HSE06+D3(BJ) gives GaInNAs (P3m1, #156) (remark: doubtful: the step to a band edge, which was taken from another method's bands, may not hold here) a calculated band-gap energy of 0.00 eV.
r²SCAN predicts that LaScAl2O6 (lanthanum scandium aluminum oxide) (P-3m1, #164) has a hole effective mass mh* harmonically averaged over directions of 1.739 m0.
r2SCAN+rVV10 gives AlB2N3 (C2/m, #12) (at 1 GPa) a longest N bond length in the first coordination shell of 1.508 angstrom and a volume strain εV of -2.579 %.
GGA-PBE predicts that a 2D slab of Sb2S3 has a cell length a of 3.867 angstrom, a b lattice parameter of 11.06 angstrom, a ⟨dNN⟩ of 2.519 angstrom and a z_max − z_min of the atomic positions of 4.961 angstrom.
SCAN predicts that ordered Ge0.5Si2.5N4 (Pm, #6) has a calculated band-gap energy of 4.79 eV.
GGA-PBE gives Nb3VO8 (niobium vanadium oxide) (P2/m, #10) a D(E) averaged from about 0.4 eV below to about 0.4 eV above EF of 0.493 states/eV per atom, an electron spin polarization in an energy window around EF of 34.94 % and a largest local magnetic moment (spin contribution) of 1.836 μ_B.
GGA-PBEsol gives zinkosite (ZnSO4) (-0.8% uniaxial strain along [010]) an energy relative to the unstrained structure of 0.303 meV atom⁻¹ and a σ (uniaxial, tension positive) of -0.677 GPa.
RPBE predicts that Rb2S (rubidium sulfide) (Fm-3m, #225) (on the lattice of K2S) has a calculated Eg (direct) of 3.084 eV.
GGA-PBEsol gives GeSi2 (I-4m2) (-0.5% biaxial strain in the (001) plane) an out-of-plane strain ε⊥ for the (001) orientation of 0.395 %.
GGA-PBEsol predicts that GaIn2AsSb2 (P3m1, #156) (remark: doubtful) has an elastic constant C44 of 21.87 GPa, a Poisson's ratio (Hill) of 0.303, an empirically estimated Vickers hardness of 3.357 GPa, a longitudinal acoustic velocity (polycrystalline average) of 3.744 km/s, a vt (polycrystal) of 1.991 km/s and a Debye temperature from elastic constants of 212.0 K.
HSE06@PBE predicts that K2TaNbO6 (potassium tantalum niobium oxide) (P4mm, #99) (-0.8% biaxial strain in the (001) plane) has a calculated Eg (direct) of 4.358 eV.
GGA-PBEsol predicts that a 2D slab of VNi3Te8 (vanadium nickel telluride) (+2.25% biaxial strain in its plane) has a D(E) averaged from about 0.2 eV below to about 0.2 eV above EF of 0.643 states/eV per atom, an electron spin polarization in an energy window around EF of 25.90 %, a largest local magnetic moment (spin contribution) of 1.307 μ_B, an energy relative to the unstrained structure of 2.508 meV atom⁻¹ and an average in-plane stress (tensile positive) of 0.636 N/m.
PET-OMat-S (machine-learned potential) gives NaCuHfSe3 (Pnma) (+2.4% uniaxial strain along [001]) a volume of 22.9 Å³ per atom. Experiment gives unstrained NaCuHfSe3 (Pnma) a volume of 22.00 Å³/atom (diffraction).
LDA gives CsCl-type RuTi a volume of 13.9 Å³ per atom. When it is measured, the volume is 14.42 Å³/atom (diffraction).
GGA-PBE predicts that AuGa2 (P4/mmm) has an E_form of -0.14 eV per atom.
HSE06@PBE gives HfSiO4 (Cmmm, #65) (+1.2% biaxial strain in the (100) plane) a calculated band-gap energy of 3.75 eV. Measurements on unstrained HfSiO4 (amorphous) find a band gap of 6.0 eV.